- ordered Sn0.25Si0.75 (Pmmn), uniaxially strained by -1.5% along [010]: CAM-B3LYP computed band gap 3.44 eV
- Ti4NbCo5 (P4/mmm): AM05 density of states within about 0.2 eV of the Fermi level 1.093 states/eV per atom, spin polarisation near the Fermi level 6.34 %, largest spin moment on one atom 0.603 μB
- Mg4SnC2Sb (P-6m2): BEEF-vdW density of states within about 0.2 eV of the Fermi level 0.737 states/eV per atom
- Sr2NiCuP2 (Amm2): SevenNet-0 (machine-learned potential) volume 20.5 Å³ per atom
- In2Ga5As7 (I-4m2): hybrid DFT (HSE06) computed smallest direct gap 0.933 eV
- Hg2Zn4TeSSe4 (C2), +2.4% [100]/[010] shear strain: DFT (r2SCAN) computed smallest direct gap 0.765 eV
- NbTa2W3 (P4/mmm): PET-MAD-S 1.6 (machine-learned potential) lowest optical phonon at the zone centre (negative if imaginary) 68.68 cm⁻¹
- TiCuGeSi (P4/nmm): DFT (PBEsol) elastic constant C33 211.8 GPa, elastic constant C44 105.7 GPa, Poisson's ratio (Hill average) 0.232, longitudinal speed of sound in a polycrystal 6.374 km/s, transverse speed of sound in a polycrystal 3.765 km/s, elastic Debye temperature 515.0 K
- CsCl-type FeSi, (001) in-plane biaxial strain of +3%: MVS density of states within about 0.2 eV of the Fermi level 0.471 states/eV per atom
- CuAl2-type Zr2Ni: hybrid DFT (HSE06) lowest optical phonon at the zone centre (negative if imaginary) 123.0 cm⁻¹
- MgTiRu2 (P4/mmm), using the MgVRu2 cell parameters: DFT (r2SCAN) resistivity times mean free path, ρλ (in the basal plane) 7.264 10⁻¹⁶ Ω m², resistivity times mean free path, ρλ (along c) 6.267 10⁻¹⁶ Ω m²
- ordered Sn3.5Ge3Si0.5Pb (Pm): DFT-LDA formation energy 0.10 eV per atom
- La2Rh3Au (R-3m), using the La2Rh3Ni cell parameters: revTPSS density of states within about 0.2 eV of the Fermi level 0.613 states/eV per atom
- HfZrN (P3m1): hybrid DFT (HSE06) volume 15.9 Å³ per atom
- La3MnN (P4/mmm): MACE-MPA-0 (machine-learned potential) volume 24.4 Å³ per atom
- HfAuMg2 (F-43m): DFT (PBEsol) (remark: doubtful) mean Fermi velocity 4.960 10⁵ m/s
- MgTiO3 (C2/m): r2SCANh computed band gap 4.93 eV; vs expt.: MgTiO3 (geikielite, R-3): band gap 3.7 eV
- Pt4AgTiCu4 (Pmmm), (100) in-plane biaxial strain of -4.5%: r2SCAN+SOC volume 13.7 Å³ per atom
- CuSn3O4 (Pmm2): rVV10 density of states within about 0.2 eV of the Fermi level 0.215 states/eV per atom, shear modulus (Hill average) 21.17 GPa, Young's modulus (Hill average) 53.02 GPa, Poisson's ratio (Hill average) 0.253
- Hf3Ru2Ga (P4/mmm): r2SCAN+D3(BJ) density of states within about 0.4 eV of the Fermi level 0.584 states/eV per atom
- BaIr2Cu (R3m): hybrid DFT (HSE06) (remark: without LO-TO splitting) highest zone-center phonon 225 cm⁻¹
- Ga4PAs3 (P-43m): DFT (r2SCAN) computed smallest direct gap 1.263 eV; vs expt.: Ga4PAs3 (alloy, F-43m): band gap 1.72 eV (film, photoluminescence)
- Cd4BeTe5 (R3m): DFT (r2SCAN) (remark: without LO-TO splitting) highest zone-center phonon 461 cm⁻¹
- GaAl4As4Sb (I-4m2): BLYP computed band gap 0.96 eV
- LuC3O6H3 (R3m): HSE06+BSE (remark: doubtful) binding energy of the lowest direct exciton 2.228 eV, refractive index at 589 nm with excitons 1.779
- GaAl2PAs2 (I-4m2), -1% uniaxial strain along [001]: DFT (r2SCAN) mean transverse strain 0.321 %
- ZrFeRhGa (F-43m): PET-OMAD-S (machine-learned potential) lowest optical phonon at the zone centre (negative if imaginary) 187.2 cm⁻¹
- In3Ga2AlP6 (P3m1): DFT (PBEsol) (remark: doubtful) static dielectric constant 12.7
- ordered AlTa0.5Nb0.5O4 (Immm): HISS+SOC volume 10.1 Å³ per atom
- TaNbAl4 (F-43m): PET-MAD-S 1.6 (machine-learned potential) (remark: without LO-TO splitting) highest zone-center phonon 579 cm⁻¹
- ordered AlSe0.5S0.5 (P2/m): DFT-LDA electron effective mass 0.39 electron masses
- Pt2Cu3 (R-3m), -2.4% biaxial strain in the (0001) plane: vdW-DF-C09 volume 12.8 Å³ per atom